compound & space group & case & method & remark & result & experiment \\
\hline
CdZn$_7$S$_8$ & #6 & $\mathrm{As_{S}}$ (site 6 of 8), 1-in-16 replacement & DD-PBE0 & doubtful: the k-mesh, or the interpolation on it, may be too coarse & cell spin magnetic moment 1 μB; maximum atom-resolved spin moment 0.325 μB & - \\
BaSr$_3$S$_4$ & #123 & $\mathrm{V_{S}}$ (q = 0) (next to 6 Sr), supercell of 32 atoms & optPBE-vdW & - & cell spin magnetic moment 0.003 μB; maximum atom-resolved spin moment 0.000 μB & - \\
InGaSSe & - & $\mathrm{Pb_{Ga}}$ in a sheet, 1-in-9 replacement & HSE03 & doubtful & E$_{vac}$ − E$_{VBM}$ 5.6 eV & - \\
SrMgZnAuGa$_2$ & #12 & - & DFT-r2SCAN & - & volume per atom 21 A^3/atom & - \\
Ga$_2$SeS & #164 & 2D sheet, 2-layer-thick film & HSE06@PBE & - & computed direct gap E$_g$,dir 2.707 eV & - \\
LiNi2IO6 & R3 & neutral I-on-Li antisite, 40-atom cell & DFT-r2SCAN & - & maximum atom-resolved spin moment 1.633 μB & - \\
Ba$_2$OHI & #12 & (100) face, film thickness 18.2 Å & DFT-r2SCAN & - & computed direct gap E$_g$,dir 3.691 eV & - \\
Ag5Cu4 & Fmm2 & - & DFT-r2SCAN & - & DOS near E$_F$ (about ±0.2 eV) 0.252 states/eV per atom & - \\
Ti2Ni2Sn & P42/mnm & - & DFT (LDA) & doubtful: it includes the strain energy of another functional's geometry & formation enthalpy -0.5 eV per atom & - \\
MgTiOs2 & Cmmm & - & DFT-r2SCAN & - & volume per atom 15 A^3/atom & - \\
palmierite-type Ba$_3$Nb$_2$O$_8$ & #166 & $\mathrm{Hf_{Nb}}$, 1-in-4 replacement & rVV10 & doubtful: it includes the strain energy of another functional's geometry & substitutional energy 1.1 eV & - \\
CaScTiPt$_2$ & #119 & (100) face, film thickness 6.6 Å & SevenNet-0 (machine-learned potential) & - & surface energy γ 0.9 J m⁻² & - \\
WReS$_2$Se$_2$ & #8 & - & r²SCAN+rVV10 & - & computed energy gap 0.0 eV & - \\
Mg$_4$FeRh$_5$ & #123 & $\mathrm{Pt_{Rh}}$ (site 2 of 3), 10% Pt doping & DFT-r2SCAN & - & DOS near E$_F$ (about ±0.4 eV) 0.471 states/eV per atom; degree of spin polarisation around E$_F$ -7.80 %; cell spin magnetic moment 9.001 μB; maximum atom-resolved spin moment 3.423 μB & - \\
Mg$_4$YAu$_5$ & #123 & $\mathrm{Al_{Mg}}$ (next to 8 Au and 6 Mg), 1-in-16 replacement & PET-OMat-S (machine-learned potential) & - & substitutional energy 0.4 eV & - \\
TiTaWMo & #216 & $\mathrm{Ti_{W}}$ (q = 0), supercell of 32 atoms & HISS & - & DOS near E$_F$ (about ±0.4 eV) 0.961 states/eV per atom & - \\
Sr$_2$Zn$_3$Ga$_4$Si & #115 & - & HISS & - & DOS near E$_F$ (about ±0.4 eV) 0.267 states/eV per atom & - \\
hexagonal Ni$_3$Sn & - & $\mathrm{Bi_{Sn}}$, 1-in-6 replacement & DFT-PBEsol & doubtful: the average over energy may be far from the value at the Fermi level itself, and can even change the other way & DOS near E$_F$ (about ±0.4 eV) 0.826 states/eV per atom & - \\
Pt$_3$Al & #140 & $\mathrm{Si_{Al}}$, 1-in-8 replacement & HSE03 & - & DOS near E$_F$ (about ±0.4 eV) 0.405 states/eV per atom & - \\
Cr4BiSe8 & R-3m & neutral Cr vacancy (site 1 of 2), 26-atom cell, from the pure elements & DFT-r2SCAN & - & defect formation energy 1.9 eV & - \\
HfIrGe & #186 & - & r²SCAN+SOC & - & computed energy gap 0.0 eV & HfIrGe (Pnma): band gap = 0 eV (a metal, no gap) \\
Nb$_3$Mo$_2$Ru & - & slab model of the (010) surface, ~14 Å thick ({110} of the parent cubic lattice) & DFT-PBEsol & - & WF 4.4 eV & - \\
ZrIrNiAl & #216 & (110) face, film thickness 4.4 Å & DFT-PBEsol & - & surface energy γ 1.8 J m⁻² & - \\
Hf$_3$S$_4$Se$_2$ & - & 2D sheet & DFT-HSE06 & - & computed largest eigenvalue gap in the neighborhood of the Fermi level 1.824 eV; computed HOMO-LUMO gap 1.824 eV & - \\
K2SiAsP & Ima2 & - & DFT-PBEsol & - & volume per atom 28 A^3/atom & - \\
Ta3Nb2VAs3P3 & C2 & - & SevenNet-l3i5 (machine-learned potential) & - & formation enthalpy -0.7 eV per atom & - \\
strontium stannate & #20 & $\mathrm{V_{O}}$ (q = 0) (site 2 of 4), pure-element reservoirs, 40-atom supercell & DFT-HSE06 & - & defect formation energy 4.1 eV & - \\
fluorite neptunium(IV) oxide & - & - & LDA+U & - & maximum atom-resolved spin moment 2.679 μB & - \\
YGaCu$_2$O$_4$ & #44 & - & DFT-PBEsol & - & formation enthalpy -1.8 eV per atom & - \\
Fe$_4$NiAl$_5$ & #123 & (110) face, film thickness 8.1 Å & DFT-PBEsol & - & DOS near E$_F$ (about ±0.2 eV) 0.829 states/eV per atom; degree of spin polarisation around E$_F$ -48.35 %; maximum atom-resolved spin moment 2.009 μB & - \\
Pd$_2$Au$_7$ & #162 & $\mathrm{Ag_{Au}}$ (next to 6 Au and 6 Pd), 1-in-21 replacement & HISS & - & DOS near E$_F$ (about ±0.4 eV) 0.237 states/eV per atom & - \\
PbCdSTe & #160 & (11$\bar{2}$0) face, film thickness 8.4 Å & AM05 & - & conduction band minimum below the vacuum level 3.6 eV & - \\